Calculated properties

With r2SCAN, we obtain for hexagonal molybdenum monophosphide in P-6m2 (pressure: 6 GPa) an electrical resistivity at 300 K of 10.2 uOhm cm.

Calculations on hexagonal trititanium aluminide in P63/mmc with PET-OMat-S (machine-learned potential) yield an atomic volume of 16.7 Å³ per atom. Experiment gives Ti3Al (P63/mmc) a volume of 16.72 Å³/atom (300 K, diffraction).

With PBEsol, we obtain for orthorhombic ordered W0.5Mo0.5C in Imm2 a calculated Eg of 0.00 eV. In the lab, W0.5Mo0.5C (hexagonal, P-6m2) shows a band gap of 0 eV (a metal, no gap).

Calculations on L12 LaPd3 in Pm-3m (-3.6% biaxial strain in the (001) plane, other dimensions held) with PBEsol (remark: doubtful) yield a mean density of states in a window of roughly ±0.2 eV centred on EF of 0.233 states/eV per atom.

With LDA+SOC, we obtain for beta-elemental tin in I41/amd a mean density of states in a window of roughly ±0.2 eV centred on EF of 0.451 states/eV per atom and a mean Fermi velocity ⟨vF⟩ of 12.87 10⁵ m/s.

Calculations on zinc-blende indium(III) phosphide with PBE yield a me* of 0.05 m0. Experimentally, it has an electron mass of 0.079 m_e (interband magnetooptic transitions).

Calculations on TiNi2Pt in Fm-3m with SevenNet-0 (machine-learned potential) (remark: without LO-TO splitting) yield a highest phonon wavenumber at q = 0 (without LO–TO splitting) of 178 cm-1.

Calculations on cubic La3Li in Pm-3m with PBEsol yield a bulk elastic modulus of 28 GPa.

With PBE+D3, we obtain for zinc-blende gallium(III) antimonide (-2.4% biaxial strain parallel to (001)) a total energy per atom referenced to zero strain of 9.194 meV atom⁻¹ and an average in-plane normal stress (+ tensile, − compressive) of -2.100 GPa.

Calculations on wakefieldite (yttrium vanadate) with PET-OMAD-S (machine-learned potential) (remark: without LO-TO splitting) yield a highest phonon wavenumber at q = 0 (without LO–TO splitting) of 889 cm-1. Experiment gives it a highest zone-centre phonon of 891.1 cm⁻¹ (Raman).

With PET-OMAD-S (machine-learned potential), we obtain for ilmenite-type magnesium metatitanate a bulk elastic modulus of 168 GPa. When it is measured, the bulk modulus is 161 GPa (single crystal, high-pressure single-crystal X-ray diffraction).

With r2SCAN, we obtain for tetragonal Nb2TaTiC4 in P4/mmm a minimum optical phonon frequency ω_min at the Γ point (imaginary modes negative) of 177.8 cm-1.